Simulation summary

Task: estimate the HISS result for In3Al3P5Bi [Cm].
Answer: calculated bandgap energy 1.46 eV

Measurements on TeO2 (amorphous) find an optical gap of 3.44 eV.
Q: What does B1WC give for TeO2 [Pmc2_1]?
A: The calculated bandgap energy is 4.36 eV.

As measured, MoWS4 (alloy, P63/mmc) has a band gap of 1.4 eV (photoluminescence at ambient conditions).
Q: What does HSE06+D3(BJ) give for MoWS4 [P-6m2]?
A: The calculated bandgap energy is 1.24 eV.

Experiment gives unstrained HfSiO4 (amorphous) a band gap of 6.0 eV.
Q: What does PBEsol give for hafnon (HfSiO4) (+0.5% uniaxial strain along [001])?
A: The calculated bandgap energy is 5.37 eV.